Simulation summary

Co2P2O7 (P21/c)
functional: r²SCAN+U+rVV10
volume: 10.6 Å³ per atom
experiment: volume 10.99 Å³/atom (173 K, diffraction)

orthorhombic ordered Sr0.75Ca0.25S (Cmmm)
functional: r²SCAN+rVV10
density: 3.42 g/cm³
energy above competing phases: 14 meV/atom
cohesive energy: 5.02 eV/atom